Compound & Symmetry & System & Method & Mean atomic volume [A^3/atom] & expt. \\
\hline
rhombohedral ordered In$_{0.5}$Al$_{0.5}$N & R$\bar{3}$m & 2.5 GPa & SCAN & 10.3 & - \\
orthorhombic HfGeO$_{4}$ (hafnium germanate) & Cmmm & under biaxial strain of +1% in the (001) plane & DFT (PBEsol) & 11.1 & unstrained HfGeO4 (I41/a): volume = 10.34 Å³/atom (diffraction) \\
monoclinic In$_{2}$Ga$_{2}$AsSbP$_{2}$ & Pm & 0.5 GPa & HSE06 hybrid DFT & 25.5 & - \\
cubic VS$_{2}$ (vanadium(IV) sulfide) & Pa$\bar{3}$ & - & r²SCAN+rVV10 & 16.9 & - \\
rhombohedral GeSb$_{2}$Se$_{2}$Te$_{2}$ & R$\bar{3}$m & - & r²SCAN+SOC & 27.3 & - \\
CrB-type tantalum monoboride & - & +0.75% uniaxial deformation along [001] & HSE06 hybrid DFT & 11.2 & unstrained TaB (Cmcm): volume = 11.21 Å³/atom (diffraction) \\
rhombohedral La$_{4}$Ti$_{3}$O$_{12}$ & R$\bar{3}$ & under biaxial strain of +2.25% in the (0001) plane & r2SCAN meta-GGA & 12.7 & unstrained La4Ti3O12 (R-3): volume = 12.33 Å³/atom (diffraction) \\
rhombohedral BeCu$_{4}$S$_{4}$Te & R3m & - & HSEsol & 17.4 & - \\
trigonal W$_{2}$TiSiC$_{4}$ & P3m1 & under biaxial strain of +1% in the (0001) plane & HSE06 hybrid DFT & 12.2 & - \\
SrSi4O9 & P-6c2 & - & rigid-ion Morse (force field) & 12.7 & - \\
PtPd4Bi & C2/m & - & DFT (PBEsol) & 16.1 & - \\
tetragonal Fr$_{2}$ZnH$_{4}$ & I4/mmm & - & DFT (PBEsol) & 18.3 & - \\
orthorhombic InGa$_{3}$PSbAs$_{2}$ & Pmm2 & - & r²SCAN+D3(BJ) & 24.6 & - \\
MgRhCuSn & F-43m & - & BEEF-vdW & 16.5 & - \\
cubic BaSrWAlO$_{6}$ & F$\bar{4}$3m & - & DFT-LDA & 11.7 & - \\
TaTiGe & P-62m & - & r2SCAN meta-GGA & 16.3 & - \\